spinel ZnFe2O4, transition: either by HSE06 fit to orders -> HSE06 Weiss constant from a fit to ordered spin states 44 K; vs lab value: Curie-Weiss temperature = 100 K (spinel, approximate value, magnetic susceptibility)
monoclinic NaNiO2, transition: Néel by HSE06 fit to orders -> HSE06 Weiss constant from a fit to ordered spin states 0.0 K; vs lab value: Curie-Weiss temperature = 36 K (from the magnetic susceptibility, on a powder)